| compound | space group | system | functional | atomic volume [Å³ per atom] | measured |
|---|---|---|---|---|---|
| BaTiO3 | Amm2 | at 2.5 GPa | MACE-MPA-0 (machine-learned potential) | 13.2 | BaTiO3 (Amm2) at ambient pressure: volume = 12.85 Å³/atom (diffraction) |
| Ga4N3Sb | P3m1 | - | GFN1-xTB (tight binding) | 16.0 | - |
| HfP | P63/mmc | - | CHGNet 0.3.0 (machine-learned potential) | 18.1 | - |
| rock-salt silver chloride | Fm$\bar{3}$m | -3% (111) biaxial strain | PBE+D3(BJ) | 20.9 | unstrained AgCl (Fm-3m): volume = 21.33 Å³/atom (diffraction) |